Computed values

RbAuSe (Cmcm, no. 63) by r²SCAN+rVV10 -> atomic volume 31.3 Å³/atom; vs measured: volume 31.76 Å³/atom (diffraction)
Ba2Cu2CdS4 (P-4m2, no. 115) by DFT-r2SCAN -> atomic volume 22.3 Å³/atom
YFeN2 (Pnma) by DFT-r2SCAN -> atomic volume 12.2 Å³/atom
PrCoGe (P4/nmm, no. 129) by DFT-r2SCAN -> atomic volume 20.5 Å³/atom; vs measured: volume 19.67 Å³/atom (diffraction)
SrSnCl4 (Pmc2_1, no. 26) by r²SCAN+rVV10 -> atomic volume 25.4 Å³/atom
Ti3O (Immm) by DFT-r2SCAN -> atomic volume 13.6 Å³/atom; vs measured: Ti3O (P-31c): volume 13.72 Å³/atom (diffraction)
barium pentafluoroaluminate (P2_1, no. 4) by DFT-r2SCAN -> atomic volume 13.3 Å³/atom; vs measured: BaAlF5 (P212121): volume 13.55 Å³/atom (diffraction)
rock-salt CsF (Fm-3m) by r²SCAN+rVV10 -> atomic volume 26.3 Å³/atom; vs measured: volume 27.11 Å³/atom (diffraction)
NaCrFeP2 (P4/nmm, no. 129) by DFT-r2SCAN -> atomic volume 15.0 Å³/atom
Sc8Ru4Rh3 (Pm-3m, no. 221) by DFT-PBE -> atomic volume 17.6 Å³/atom
InIrS (Pmn21) by DFT-r2SCAN -> atomic volume 18.4 Å³/atom
Sr2Ge3O8 (P-1, no. 2) by DFT-HSE06 -> atomic volume 13.0 Å³/atom
BaFeCoGe2 (P4/nmm, no. 129) by DFT-r2SCAN -> atomic volume 20.7 Å³/atom
Ag2HgS2 (P21/c) by DFT-r2SCAN -> atomic volume 23.9 Å³/atom; vs measured: volume 20.34 Å³/atom (diffraction)
MnPO4 (C2/c) by r²SCAN+U+rVV10 -> atomic volume 10.8 Å³/atom
AgF3 (P6322) by DFT-r2SCAN -> atomic volume 13.5 Å³/atom
magnesium hafnate (R-3, no. 148) by r²SCAN0 -> atomic volume 11.3 Å³/atom
GdMoC2 (P6_3/mmc, no. 194) by DFT-r2SCAN -> atomic volume 13.2 Å³/atom
CeTlPb (P6_3/mmc, no. 194) by DFT-PBE -> atomic volume 30.2 Å³/atom
Os2CuSnSb4 (I-42m, no. 121) by DFT-r2SCAN -> atomic volume 27.8 Å³/atom
Pr6Fe13Pd (I4/mcm, no. 140) by DFT-r2SCAN -> atomic volume 18.9 Å³/atom
Pb3BeO4 (P2_1, no. 4) by DFT-HSE06 -> atomic volume 17.9 Å³/atom
LuAgTeSe (P2_12_12_1, no. 19) by r²SCAN+D4 -> atomic volume 26.0 Å³/atom
CaLa2Se4 (I-42d, no. 122) by r²SCAN+rVV10 -> atomic volume 26.1 Å³/atom